[r2SCAN+rVV10] NiFe2Se3 [P-1]: theoretical energy band gap = 0.32 eV
[GW (G0W0@r2SCAN)] PKU-5 (Al4B6O15): theoretical energy band gap = 9.35 eV
[DFT (r2SCAN)] Ni2RhIn [F-43m]: theoretical energy band gap = 0.00 eV
[an optimally tuned hybrid with spin-orbit coupling] Lu2MgSnO6 [P21/c]: theoretical energy band gap = 6.63 eV
[HSE06+D3] Al2O2(CO3) [Pca21]: theoretical energy band gap = 7.71 eV
[hybrid DFT (HSE06)] AgAuTe [I4122]: theoretical energy band gap = 0.75 eV
[DD-r2SCANH with spin-orbit coupling] Sr(CF4)6(PF6)2 [R-3]: theoretical energy band gap = 15.47 eV
[DFT (r2SCAN)] Li2IrSe6 [P21/c], non-spin-polarized: theoretical energy band gap = 0.00 eV
[DFT (r2SCAN)] Sc2FeRu [Fm-3m]: theoretical energy band gap = 0.00 eV
[DFT (r2SCAN)] Y4Rh7Ge6 [C2/m]: theoretical energy band gap = 0.00 eV
[hybrid DFT (HSE06)] orthorhombic-I HfO2 [Pbca]: theoretical energy band gap = 5.97 eV; vs experiment: HfO2 (phase not stated): band gap 5.68 eV
[r2SCANh] MgSO3·5H2O [P1]: theoretical energy band gap = 6.13 eV
[GW (G0W0@r2SCAN)] w-BN [P63mc]: theoretical energy band gap = 7.35 eV; vs experiment: BN (hexagonal layered, P63/mmc): band gap 6.08 eV (two-photon excitation spectroscopy)
[r2SCAN+U] ZrV2O6 [Pca21]: theoretical energy band gap = 0.74 eV
[evGW0] NaSbTe2 [R-3m]: theoretical energy band gap = 1.33 eV; vs experiment: NaSbTe2 (alloy, Fm-3m): band gap 0.47 eV
[hybrid DFT (HSE06)] Be3ScN3 [P63/mmc]: theoretical energy band gap = 2.45 eV
[DFT (r2SCAN)] TlFeO2 [P63mc]: theoretical energy band gap = 2.23 eV
[hybrid DFT (HSE06)] SrMg2RuH8 [P-3m1]: theoretical energy band gap = 3.83 eV
[DFT (r2SCAN)] Ti5MnSb3 [P63/mcm]: theoretical energy band gap = 0.00 eV
[r2SCAN+rVV10] rock-salt AgCl [Fm-3m]: theoretical energy band gap = 1.42 eV; vs experiment: band gap 3.2 eV (rock-salt, 300 K, indirect)
[DFT (r2SCAN)] Mn2Co3Ga3 [Fmmm]: theoretical energy band gap = 0.00 eV
[hybrid DFT (HSE06)] Pt2MoO7 [P21/c]: theoretical energy band gap = 1.71 eV
[DFT (r2SCAN)] LuFe4Si2 [Pnnm], no spin: theoretical energy band gap = 0.00 eV
[DFT (r2SCAN)] arsenolite (arsenic trioxide): theoretical energy band gap = 4.56 eV; vs experiment: band gap 4.0 eV (senarmontite type)
[hybrid DFT (HSE06)] RaCN2 [I4/mcm]: theoretical energy band gap = 3.92 eV
[GW (G0W0@r2SCAN)] Cs3Au3Bi2 [R-3m], start: r²SCAN: theoretical energy band gap = 1.94 eV
[r2SCAN+rVV10] Ag2TiNbS4 [P21/c]: theoretical energy band gap = 0.00 eV
[hybrid DFT (HSE06)] MgVO2 [I41/amd]: theoretical energy band gap = 2.86 eV
[hybrid DFT (HSE06)] CdCr2SeS3 [Imm2]: theoretical energy band gap = 1.73 eV
[hybrid DFT (HSE06)] Cr2MoO6 [Pbcn]: theoretical energy band gap = 1.52 eV
[DFT (r2SCAN)] Cs5KAsI3 [Pmc21], non-spin-polarized: theoretical energy band gap = 0.25 eV
[DFT (r2SCAN)] TbTiTaN4 [Pbca] (remark: 4f levels left out): theoretical energy band gap = 0.41 eV